compound	symmetry	system	theory	remark	result	experimental value
K2NaSbO4	I-4	-	DFT-PBEsol	-	frequency of the lowest Γ-point optical mode (negative values denote imaginary frequencies) 36.21 1/cm; mean high-frequency relative permittivity 2.792; isotropically averaged refractive index n(λ → ∞) 1.671; n_e − n_o -0.007	-
SrIr3Ga2	P6/mmm	+2.25% shear strain between [1-100] and [11-20]	DFT-PBEsol	doubtful	DOS within ~0.2 eV of E_F 0.518 states/eV per atom	-
PbSnSTe	P4/mmm	-	DFT (r2SCAN)	-	V/N 29.8 Å3/atom	-
ordered Hf0.5Zr0.5B2	P6/mmm	-2% biaxial strain in the (10-10) plane	DFT-PBEsol	-	DOS within ~0.2 eV of E_F 0.100 states/eV per atom; strain-induced change in total energy 16.66 meV per atom; half-trace of the in-plane stress tensor (compression negative) -13.81 GPa	-
Sr3MoSe6	P2_1/c	-	PET-MAD-S 1.6 (machine-learned potential)	-	V/N 28.3 Å3/atom	-
V7InN2	P4/mmm	-	SOGGA	doubtful: it includes the strain energy of another functional's geometry	formation energy per atom -0.58 eV atom⁻¹	-
carbon diselenide	P4_2/mnm	-	GLLB-SC	-	computed direct gap E_g,dir 3.672 eV	-
CaCrO2	P4/mmm	-	DFT (r2SCAN)	not the ground state	V/N 12.2 Å3/atom	-
Ni7Cu2	P-31m	at 4 GPa	DFT-PBEsol	-	V/N 10.4 Å3/atom	-
Ca2IrAlO6	C2/m	on the lattice of Ca2IrGaO6	DFT-PBEsol	-	DOS within ~0.2 eV of E_F 0.569 states/eV per atom; degree of spin polarisation around E_F -14.11 %; maximum spin magnetic moment on a single atom 0.580 Bohr magnetons	-
WCoFe6	Fmmm	-	DFT (r2SCAN)	-	DOS within ~0.2 eV of E_F 0.946 states/eV per atom; degree of spin polarisation around E_F -45.74 %; maximum spin magnetic moment on a single atom 2.528 Bohr magnetons	-
V3Al	P4/mmm	-	DFT (LDA)	-	DOS within ~0.2 eV of E_F 0.708 states/eV per atom; mean carrier speed at the Fermi energy 2.904 10⁵ m/s	-
Rb4CuAu3O8	Cm	at 0.5 GPa	hybrid DFT (HSE06)	-	cell length a 9.435 Å; lattice parameter b 11.73 Å; unit-cell parameter c 6.549 Å; mass density 5.523 g/cm3; average nearest-neighbor distance ⟨d_NN⟩ 2.141 Å; minimum first-shell coordination distance d_min of Rb 2.783 Å	-
Y2AuCu	Fm-3m	-	RPA@r2SCAN	doubtful: it includes the strain energy of another functional's geometry	formation energy per atom -0.56 eV atom⁻¹	-
sodium chloride	-	+2.25% biaxial strain in the (110) plane	DFT (LDA)	-	V/N 20.9 Å3/atom	unstrained NaCl (Fm-3m): volume = 22.43 Å³/atom (diffraction)
InAl4BN6	Cm	-	DFT (r2SCAN)	-	m_e* 0.32 m_e	-
Mg8Ag6AlSn	I4/mmm	-	HISS	-	V/N 19.2 Å3/atom	-
SrAgIn	P-62m	-	vdW-DF2	-	formation energy per atom -0.44 eV atom⁻¹	-
CaGeC2O6	R-3	on the lattice of CaSnC2O6	DFT-PBEsol	-	energy at which optical absorption first reaches 10 per micrometre 3.699 eV; spectral reflectance at 589 nm 11.81 %; 589 nm refractive index 2.047; extinction coefficient k at 589 nm 0.000; 193 nm refractive index 2.126; extinction coefficient k at 193 nm 1.053	-
copper molybdate	C2/c	-	TPSS	-	maximum spin magnetic moment on a single atom 0.607 Bohr magnetons	-
LaSr3Pd	I4mm	-	hybrid DFT (HSE06)	-	frequency of the lowest Γ-point optical mode (negative values denote imaginary frequencies) 58.68 1/cm	-
uranium diantimonide	Pnma	-	HSE12s	-	computed E_gap 0.00 eV	USb2 (P4/nmm): band gap = 0 eV (a metal, no gap)
Ge3Sn2SiN8	Pm	-	HSE06@PBE	-	computed E_gap 2.79 eV	-
Cd4SnO5	I4	-	vdW-DF-cx	-	harmonic mean of the directional hole effective masses 1.281 m_e	-